DFT results

| Crystal | Symmetry | Functional | Remark | Result | experimental value |
|---|---|---|---|---|---|
| C2Fe5ScSn2 | I4/mmm, #139 | PET-OMat-S (machine-learned potential) | not the ground state | shear modulus (Hill average) 62.75 GPa; Young's modulus (Hill average) 147.2 GPa; elastic constant C11 236.1 GPa; elastic constant C12 39.47 GPa; elastic constant C13 -14.49 GPa; elastic constant C33 194.4 GPa | - |
| AgCdIrSn | P21, #4 | PET-OMAD-S (machine-learned potential) | - | shear modulus (Hill average) 28.26 GPa; Young's modulus (Hill average) 78.63 GPa | - |
| elpasolite-type AgCs2F6In | - | DFT (PBEsol) | - | shear modulus (Hill average) 13.65 GPa; Young's modulus (Hill average) 37.34 GPa; elastic constant C11 67.10 GPa; elastic constant C12 37.15 GPa; elastic constant C44 12.83 GPa | - |
| Cs4P4TlV | I222, #23 | SevenNet-0 (machine-learned potential) | - | shear modulus (Hill average) 4.89 GPa; Young's modulus (Hill average) 13.03 GPa | - |
| C4Ta2TiV | C2/m, #12 | PET-OMAD-S (machine-learned potential) | - | shear modulus (Hill average) 166.0 GPa; Young's modulus (Hill average) 416.3 GPa | - |
| Al2GaInO6 | P-3m1, #164 | SevenNet-l3i5 (machine-learned potential) | - | shear modulus (Hill average) 86.11 GPa; Young's modulus (Hill average) 224.6 GPa; elastic constant C11 295.0 GPa; elastic constant C12 165.1 GPa; elastic constant C13 120.6 GPa; elastic constant C33 315.9 GPa | - |
| rock salt AsLa | Fm-3m, #225 | PBE+D4 | - | shear modulus (Hill average) 43.95 GPa; Young's modulus (Hill average) 109.2 GPa; elastic constant C11 170.6 GPa; elastic constant C12 20.39 GPa; elastic constant C44 30.22 GPa | - |
| ordered W0.5Mo0.5N | P-3m1, #164 | PET-OMAD-S (machine-learned potential) | - | shear modulus (Hill average) 207.5 GPa; Young's modulus (Hill average) 521.7 GPa; elastic constant C11 548.6 GPa; elastic constant C12 248.6 GPa; elastic constant C13 241.8 GPa; elastic constant C33 672.0 GPa | - |
| CdNaO2 | P4/mmm | SevenNet-0 (machine-learned potential) | - | shear modulus (Hill average) 36.34 GPa; Young's modulus (Hill average) 93.51 GPa; elastic constant C11 127.4 GPa; elastic constant C12 65.78 GPa; elastic constant C13 34.02 GPa; elastic constant C33 136.6 GPa | - |
| CoNi3Si4Ti4 | Pm, #6 | MACE-MPA-0 (machine-learned potential) | - | shear modulus (Hill average) 84.32 GPa; Young's modulus (Hill average) 216.7 GPa; Poisson's ratio (Hill average) 0.285; longitudinal speed of sound in a polycrystal 7.049 km/s; transverse speed of sound in a polycrystal 3.867 km/s; elastic Debye temperature 542.8 K | - |
| argutite (GeO2) | - | r2SCAN meta-GGA | - | shear modulus (Hill average) 146.9 GPa; Young's modulus (Hill average) 368.1 GPa; elastic constant C11 323.4 GPa; elastic constant C12 182.4 GPa; elastic constant C13 177.8 GPa | shear modulus 150.8 GPa (rutile structure, 298 K, isotropic average), Young's modulus 378 GPa (tetragonal), C11 337.2 GPa (single crystal, ultrasonics), C12 188.2 GPa (single crystal, ultrasonics), C13 187.4 GPa (single crystal, ultrasonics) |
| ordered Sn0.25Si0.25Ge0.5 | Pmm2, #25 | DFT (PBEsol) | - | shear modulus (Hill average) 40.26 GPa; Young's modulus (Hill average) 99.70 GPa; Poisson's ratio (Hill average) 0.238; Vickers hardness (empirical estimate) 6.080 GPa; longitudinal speed of sound in a polycrystal 4.897 km/s; transverse speed of sound in a polycrystal 2.871 km/s | - |
| ordered SnS1.75Se0.25 | P3m1, #156 | PET-MAD-S 1.6+D3(BJ) (machine-learned potential) | - | shear modulus (Hill average) 22.38 GPa; Young's modulus (Hill average) 56.49 GPa; elastic constant C11 127.5 GPa; elastic constant C12 43.81 GPa; elastic constant C13 12.98 GPa; elastic constant C33 37.24 GPa | - |
| GaB3N3P | Pmm2 | PET-OMat-S+D3(BJ) (machine-learned potential) | - | shear modulus (Hill average) 54.19 GPa; Young's modulus (Hill average) 139.2 GPa; Poisson's ratio (Hill average) 0.284 | - |
| AlNPSb | R3m, #160 | DFT-LDA | - | shear modulus (Hill average) 38.97 GPa; Young's modulus (Hill average) 101.6 GPa; elastic constant C11 152.9 GPa; elastic constant C12 98.98 GPa; elastic constant C13 36.67 GPa; elastic constant C33 138.7 GPa | - |
| InGa2PAs2 | I-4m2 | MACE-MPA-0 (machine-learned potential) | - | shear modulus (Hill average) 30.51 GPa; Young's modulus (Hill average) 78.93 GPa; elastic constant C11 109.8 GPa; elastic constant C12 26.20 GPa; elastic constant C13 51.50 GPa; elastic constant C33 96.35 GPa | - |
| BaO6SrTiZr | Pmmm, #47 | SevenNet-0 (machine-learned potential) | - | shear modulus (Hill average) 84.65 GPa; Young's modulus (Hill average) 216.0 GPa | - |
| BBaF2GaO3 | P-62c, #190 | DFT (PBEsol) | - | shear modulus (Hill average) 39.97 GPa; Young's modulus (Hill average) 101.8 GPa; elastic constant C11 161.3 GPa; elastic constant C12 77.26 GPa; elastic constant C13 39.51 GPa | - |
| AlCuOSe | R3m, #160 | SevenNet-0 (machine-learned potential) | doubtful: it relaxed to a cell whose proportions differ from the given one's by over 8% | shear modulus (Hill average) 9.94 GPa; Young's modulus (Hill average) 28.80 GPa; elastic constant C11 135.0 GPa; elastic constant C12 74.93 GPa; elastic constant C13 74.58 GPa; elastic constant C33 115.9 GPa | - |
| WC-type CTa | P-6m2, #187 | PET-OMat-S (machine-learned potential) | - | shear modulus (Hill average) 126.7 GPa; Young's modulus (Hill average) 329.3 GPa; elastic constant C11 469.3 GPa; elastic constant C12 168.2 GPa; elastic constant C13 136.6 GPa; elastic constant C33 659.0 GPa | CTa (Fm-3m): shear modulus 216 GPa (room-temperature experiment of Brown et al. 1966); CTa (face-centered cubic, Fm-3m): Young's modulus 537 GPa |
| BaGe2Mn | I4/mmm, #139 | PET-OMat-S (machine-learned potential) | - | shear modulus (Hill average) 20.10 GPa; Young's modulus (Hill average) 51.75 GPa; Poisson's ratio (Hill average) 0.287; longitudinal speed of sound in a polycrystal 3.438 km/s; transverse speed of sound in a polycrystal 1.879 km/s; elastic Debye temperature 214.5 K | - |
| Cd6SeTe5 | Cm, #8 | Stillinger-Weber (force field) | - | shear modulus (Hill average) 21.33 GPa; Young's modulus (Hill average) 55.13 GPa; Poisson's ratio (Hill average) 0.292; longitudinal speed of sound in a polycrystal 3.523 km/s; transverse speed of sound in a polycrystal 1.908 km/s; elastic Debye temperature 197.9 K | - |
| Sn2PbSi2 | R3m | SevenNet-0 (machine-learned potential) | - | shear modulus (Hill average) 11.69 GPa; Young's modulus (Hill average) 32.41 GPa; elastic constant C11 65.80 GPa; elastic constant C12 38.76 GPa; elastic constant C13 39.73 GPa; elastic constant C33 60.53 GPa | - |
| B3 AgCl | - | SevenNet-0 (machine-learned potential) | - | shear modulus (Hill average) 4.53 GPa; Young's modulus (Hill average) 13.03 GPa; elastic constant C11 37.27 GPa; elastic constant C12 33.70 GPa; elastic constant C44 8.29 GPa; Poisson's ratio (Hill average) 0.438 | AgCl (Fm-3m): shear modulus 7.1 GPa; AgCl (cerargyrite, Fm-3m): Poisson's ratio 0.41; AgCl (face centered cubic, Fm-3m): Young's modulus 19.98 GPa |
| antifluorite Na2Se | - | PW91 | - | shear modulus (Hill average) 15.32 GPa; Young's modulus (Hill average) 37.88 GPa; elastic constant C11 44.64 GPa; elastic constant C12 13.54 GPa; elastic constant C44 15.17 GPa | - |
| Co2NiSi3V3 | P3m1, #156 | MACE-MPA-0 (machine-learned potential) | - | shear modulus (Hill average) 52.25 GPa; Young's modulus (Hill average) 139.4 GPa; elastic constant C11 201.4 GPa; elastic constant C12 105.8 GPa; elastic constant C13 105.1 GPa; elastic constant C33 224.1 GPa | - |
| Cd2MgO4Zn | R3m, #160 | CHGNet 0.3.0 (machine-learned potential) | - | shear modulus (Hill average) 24.50 GPa; Young's modulus (Hill average) 67.69 GPa; elastic constant C11 133.0 GPa; elastic constant C12 69.54 GPa; elastic constant C13 70.41 GPa; elastic constant C33 175.9 GPa | - |
| CrN4Nb2W | Amm2, #38 | PET-OMat-S (machine-learned potential) | - | shear modulus (Hill average) 178.9 GPa; Young's modulus (Hill average) 450.6 GPa; Poisson's ratio (Hill average) 0.259; longitudinal speed of sound in a polycrystal 7.545 km/s; transverse speed of sound in a polycrystal 4.301 km/s; elastic Debye temperature 655.1 K | - |
| Co3Rh3TaW | P-4m2, #115 | SevenNet-0 (machine-learned potential) | - | shear modulus (Hill average) 54.70 GPa; Young's modulus (Hill average) 151.4 GPa; elastic constant C11 256.0 GPa; elastic constant C12 196.9 GPa; elastic constant C13 187.0 GPa; elastic constant C33 301.6 GPa | - |
| Au7LiO4 | C2/m, #12 | SevenNet-l3i5 (machine-learned potential) | - | shear modulus (Hill average) 6.62 GPa; Young's modulus (Hill average) 19.33 GPa; Poisson's ratio (Hill average) 0.460; longitudinal speed of sound in a polycrystal 2.739 km/s; transverse speed of sound in a polycrystal 0.743 km/s; elastic Debye temperature 98.67 K | - |
| HfVGe2 | R-3m | PET-OMat-S (machine-learned potential) | - | shear modulus (Hill average) 33.01 GPa; Young's modulus (Hill average) 91.35 GPa; elastic constant C11 175.1 GPa; elastic constant C12 87.85 GPa; elastic constant C13 125.1 GPa; elastic constant C33 152.9 GPa | - |
| Ba2HfO6Zr | P4/mmm, #123 | DFT (PBE) | - | shear modulus (Hill average) 99.16 GPa; Young's modulus (Hill average) 244.5 GPa; elastic constant C11 296.8 GPa; elastic constant C12 80.58 GPa; elastic constant C13 80.49 GPa | - |